Simulation summary

collinsite (MgCa2H4P2O10), +2% biaxial strain in the (001) plane, other dimensions held | PBE0@PBE | calculated Eg (direct) 8.169 eV
Ge3As4 (P31c) | MACE-MPA-0 (machine-learned potential) (remark: without LO-TO splitting) | highest optical phonon frequency at Γ 256 cm^-1
rhombohedral ordered SnSe0.5S1.5 (R-3m) | GGA-PBEsol | formation enthalpy -0.41 eV/atom
monoclinic CoNiB2 (P2_1/m) | GGA-PBEsol | atomic volume 7.7 A^3/atom
rhombohedral AlLaO3 (R-3c), +2.25% uniaxial strain along [11-20] | GGA-PBEsol | calculated Eg (direct) 3.638 eV [observed: unstrained AlLaO3 (perovskite, R-3c): band gap 5.6 eV]
trigonal Y2GaN3 (P3m1) | LDA | conduction-band effective mass 0.20 m_e
ZnCdHg2S2Te2 (P3m1), +2% biaxial strain in the (0001) plane | Stillinger-Weber (force field) | strain energy 6.239 meV atom⁻¹ | ⟨σ∥⟩ (tension positive) 1.796 GPa
HfSnO4 (Cmmm) | HSE | calculated Eg (direct) 3.778 eV
orthorhombic TiSi3O8 (Cmmm) | GGA-PBEsol | min. optical phonon freq. at Γ (imag. as negative) 141.7 cm^-1
orthorhombic NbTi2CN2 (Imm2) | GGA-PBE | atomic volume 10.3 A^3/atom
c-BP, +2.25% biaxial strain in the (001) plane, other dimensions held | LDA | calculated Eg (direct) 3.089 eV [observed: BP (F-43m): smallest direct gap 4.25 eV (film, photo- and electroreflectance)]
tetragonal BeCd2SSe2 (I-4m2) | r²SCAN | formation enthalpy -0.78 eV/atom
cubic AlNaK2F6 (Fm-3m) | GGA-PBE | atomic volume 14.2 A^3/atom [observed: volume 13.36 Å³/atom (diffraction)]
hexagonal ReMoP2Cl2 (P-6m2), at 4 GPa | PBE+D3(BJ) | cell length a 2.956 angstrom | lattice constant c 12.38 angstrom | ρ 7.354 g cm⁻³ | average distance from each atom to its closest neighbor 2.484 angstrom | min. P–1NN distance 2.446 angstrom | d_max from P to its first coordination shell 2.446 angstrom
orthorhombic Zr2SrBaO6 (Amm2), +0.8% biaxial strain in the (100) plane | MACE-MPA-0 (machine-learned potential) | strain energy 1.773 meV atom⁻¹ | ⟨σ∥⟩ (tension positive) 2.284 GPa
MnV2RuO6 (R3) | r²SCAN | formation enthalpy -2.13 eV/atom
CaRuO3 (Pnma), +1.6% uniaxial strain along [100], other dimensions held | GGA-PBEsol | average distance from each atom to its closest neighbor 2.047 angstrom | min. Ca–1NN distance 2.289 angstrom | d_max from Ca to its first coordination shell 2.649 angstrom
monoclinic Sc3SbSeTe5 (Cm) | GGA-PBE | hole effective mass (harmonic mean over directions) 0.371 m_e
hexagonal AlB2 (P6/mmm) | GGA-PBEsol | bulk modulus B 192 GPa [observed: bulk modulus 170 GPa]
orthorhombic AlAuSSe (Pmm2) | PBE+D3(BJ) | cell length a 3.910 angstrom | b lattice parameter 4.013 angstrom | lattice constant c 5.262 angstrom | ρ 6.737 g cm⁻³ | average distance from each atom to its closest neighbor 2.513 angstrom
orthorhombic BiCuSeCl2 (Cmcm), +1.6% biaxial strain in the (001) plane | rev-vdW-DF2 | atomic volume 23.5 A^3/atom
trigonal GeTaCSn (P3m1), at 4 GPa | GGA-PBE | electronic density of states near the Fermi level (within about 0.4 eV) 0.466 states/eV per atom
tetragonal Al2CuCo (P4/mmm) | GGA-PBEsol | cell length a 2.841 angstrom | lattice constant c 5.975 angstrom | ρ 6.076 g cm⁻³ | average distance from each atom to its closest neighbor 2.477 angstrom | min. Al–1NN distance 2.450 angstrom | d_max from Al to its first coordination shell 2.841 angstrom
tetragonal RuO2 (P4_2/mnm), -1.2% biaxial strain in the (001) plane | GGA-PBEsol | strain component in the direction normal to (001) 0.904 %